DFT results

When Pd3Ni4Ge4Si (No. 107) (+2% biaxial strain in the (001) plane) is calculated with AM05, the DOS within ~0.4 eV of EF is 0.440 states/eV per atom.

We ran GFN1-xTB (tight binding) on wurtzite InN (+1.5% biaxial strain in the (0001) plane) and found that its mean atomic volume is 17.7 Å3/atom. In experiments on unstrained InN (P63mc), the volume is 15.39 Å³/atom (diffraction).

When Mg2SnGeO6 (No. 146) is calculated with GGA-PBE, the direction-averaged hole mass mh (harmonic mean) is 1.937 m_e.

When TiVMoN3 (No. 156) (at 6 GPa) is calculated with GGA-PBEsol, the DOS within ~0.2 eV of EF is 0.490 states/eV per atom.

When ZrWS3Se (No. 156) is calculated with rev-vdW-DF2, the formation energy from the elements is -1.08 eV/atom.

We ran GGA-PBEsol on CaCN2 (No. 166) (+1% biaxial strain in the (0001) plane) (remark: without LO-TO splitting) and found that its top zone-centre optical mode is 2066 1/cm. When unstrained CaCN2 (R-3m) is measured, the highest zone-centre phonon is 2031 cm⁻¹ (powder, IR absorption).

We ran HSE06@PBE on TlF (No. 225) and found that its calculated band gap is 3.28 eV.

We ran GGA-PBEsol on SbAlPAs (No. 156) and found that its mean atomic volume is 26.7 Å3/atom.

We ran PET-OMAD-S (machine-learned potential) on La2CdSi (No. 38) and found that its mean atomic volume is 27.6 Å3/atom.

We ran r²SCAN on ZrGeO4 (No. 88) and found that its K0 is 228 GPa. Experiment gives it a bulk modulus of 238 GPa.

When HfAl (P-6m2) is calculated with GGA-PBE, the lowest ω_opt(Γ) (< 0 if imaginary) is 148.8 1/cm.

We ran r²SCAN on Mg4ZrSnO8 (P2/m) (+3% biaxial strain in the (001) plane) and found that its electron band mass is 0.42 m_e.

We ran r²SCAN on Hf3Nb5C2N6 (No. 38) (-1% biaxial strain in the (001) plane) and found that its mean atomic volume is 11.1 Å3/atom.

We ran GGA-PBEsol on Mo2NbCN2 (Pm) (-2.4% biaxial strain in the (001) plane) and found that its cell length a is 4.937 angstrom, its lattice parameter b is 2.785 angstrom, its c-axis lattice parameter is 5.260 angstrom, its theoretical density is 8.429 g/cc, its average nearest-neighbour interatomic distance is 2.023 angstrom and its min. N–1NN distance is 1.982 angstrom.

We ran GGA-PBEsol on Nb2CO (No. 166) and found that its DOS within ~0.2 eV of EF is 0.297 states/eV per atom and its average vF is 7.260 10⁵ m/s.

When TiMnS4 (P21/c) is calculated with MACE-MPA-0 (machine-learned potential), the formation energy from the elements is -0.66 eV/atom.

When K6S2HCl (C2) is calculated with PET-OMat-S (machine-learned potential), the formation energy from the elements is -0.97 eV/atom.

We ran SevenNet-l3i5 (machine-learned potential) on AgMo3 (Cmmm) and found that its lowest ω_opt(Γ) (< 0 if imaginary) is 12.82 1/cm.

When K2Li2OI2 (No. 139) is calculated with SevenNet-0 (machine-learned potential) (remark: without LO-TO splitting), the top zone-centre optical mode is 699 1/cm.

When B20 NiSi (No. 198) is calculated with LDA, the mean atomic volume is 10.9 Å3/atom. When NiSi (Pnma) is measured, the volume is 12.10 Å³/atom (diffraction).

We ran GGA-PBEsol on TlAlPAs (No. 25) (on the lattice of InAlPAs) and found that its calculated Eg (direct) is 0.281 eV.

We ran r²SCAN on K2Li8TaNbO10 (No. 1) (+1.6% biaxial strain in the (010) plane) (remark: doubtful) and found that its electron band mass is 5.09 m_e.

We ran WC on TaNbC (P2/m) (+1% biaxial strain in the (001) plane) and found that its DOS within ~0.2 eV of EF is 0.305 states/eV per atom.

When PdNiZn2 (No. 47) (+1.2% shear strain between [100] and [001]) is calculated with PET-OMat-S (machine-learned potential), the lowest ω_opt(Γ) (< 0 if imaginary) is 126.6 1/cm.